Computed values

Compound & Symmetry & Case & Theory & Remark & Result & experiment \\
\hline
Pd & Im-3m & - & r2SCAN-L & - & cell volume per atom 15.4 Å^3/atom & Pd (Fm-3m): volume = 14.75 Å³/atom (diffraction) \\
SnFeNbLi & F-43m & - & LDA & - & calculated energy gap 0.63 eV & - \\
IrSnPb & P4/mmm & 2 + 2 superlattice & rSCAN & - & R(589 nm) 61.88 %; refractive index at 589 nm 2.684; extinction coefficient k at 589 nm 3.820; refractive index at 193 nm 1.341; extinction coefficient k at 193 nm 2.364 & - \\
Mo$_2$AsP & Pmm2 & 2 + 2 superlattice & OFR2 & doubtful: it includes the strain energy of another functional's geometry & heat of formation -0.46 eV/atom & - \\